Simulation summary

formula & symmetry & case & method & calculated energy gap [eV] & observed \\
\hline
tetradymite (Bi2Te2S) & R-3m & +2.25% shear strain between [1-100] and [0001] & HSE06+D3 & 0.72 & unstrained Bi2Te2S (R-3m): band gap 0.22 eV (polycrystal, from the Seebeck coefficient against temperature) \\